According to PBE+D3(BJ), MoW3Se12 (P4) has a volume of 28 Å³/atom.
At the PET-OMAD-S (machine-learned potential) level, monoclinic gallium sesquisulfide shows a volume of 21 Å³/atom. As measured, it has a volume of 21.34 Å³/atom (294 K, diffraction).
According to PET-MAD-S 1.6+D3(BJ) (machine-learned potential), cubic ordered Al₀.₇₅Ga₀.₂₅P (P4̄3m, No. 215) has a volume of 20 Å³/atom.
According to GGA-PBEsol, tetragonal LaSi₂TaO₈ (I4̄m2, No. 119) has a volume of 12 Å³/atom.
At the GGA-PBE level, rhombohedral ordered Hg₀.₅Mg₀.₅Se₀.₅Te₀.₅ (R3m, No. 160) shows a volume of 32 Å³/atom.
According to PET-OMAD-S (machine-learned potential), orthorhombic AgK₂As (Cmcm, No. 63) has a volume of 29 Å³/atom. As measured, AgK2As (C2221) has a volume of 29.86 Å³/atom (diffraction).
At the MACE-MPA-0 (machine-learned potential) level, hexagonal ordered Hf₀.₅Ti₀.₅N (P6̄m2, No. 187) shows a volume of 11 Å³/atom.
According to SevenNet-l3i5 (machine-learned potential), InScO3 (R32) has a volume of 13 Å³/atom.
According to MACE-MPA-0 (machine-learned potential), cubic Cu₄OSe (P4̄3m, No. 215) has a volume of 18 Å³/atom.
At the MACE-MPA-0 (machine-learned potential) level, KNa3Te2O6 (P-3) shows a volume of 17 Å³/atom.
According to MEAM (force field), Si5C (Imm2) has a volume of 17 Å³/atom.
At the PET-MAD-S 1.6+D3(BJ) (machine-learned potential) level, CaCd2As2 (P-3m1) shows a volume of 24 Å³/atom. In the lab, it shows a volume of 23.99 Å³/atom (diffraction).
According to rSCAN, orthorhombic Rh₃Ni₂Y (Cmmm, No. 65) has a volume of 15 Å³/atom.
At the r²SCAN level, monoclinic InPd₂Sr₂ (C2/c, No. 15) shows a volume of 26 Å³/atom. In experiments on it, the volume is 25.54 Å³/atom (diffraction).
At the SevenNet-l3i5 (machine-learned potential) level, ilmenite nickel titanium oxide (R3̄, No. 148) shows a volume of 10 Å³/atom. Experiment gives NiTiO3 (R-3) a volume of 10.08 Å³/atom (diffraction).
At the r²SCAN level, cubic ordered Ba₀.₅Sr₀.₅ (Pm3̄m, No. 221) shows a volume of 61 Å³/atom.
According to GGA-PBE, rhombohedral ZrHf₂S₃ (R32, No. 155) has a volume of 17 Å³/atom.
According to SevenNet-l3i5 (machine-learned potential), rhombohedral cadmium hafnate (CdHfO₃) (R3c, No. 161) has a volume of 13 Å³/atom.
At the optB88-vdW level, gamma′-Co₃Al shows a volume of 11 Å³/atom.
At the PET-MAD-S 1.6 (machine-learned potential) level, hexagonal ordered HgS₀.₅Se₀.₅ (P6₃mc, No. 186) shows a volume of 28 Å³/atom.
According to CHGNet 0.3.0 (machine-learned potential), LaTaO4 (Cmc21) has a volume of 14 Å³/atom. Experiment gives it a volume of 13.70 Å³/atom (diffraction).
According to GGA-PBE, Ni2B (I4/mcm) has a volume of 9 Å³/atom. Experiment gives it a volume of 8.82 Å³/atom (diffraction).
According to SevenNet-0+D3(BJ) (machine-learned potential), baddeleyite-type NbNO (P21/c) has a volume of 11 Å³/atom. In the lab, it shows a volume of 10.65 Å³/atom (diffraction).
According to LDA, tetragonal ordered PbSe₀.₅S₀.₅ (P4/mmm, No. 123) has a volume of 26 Å³/atom.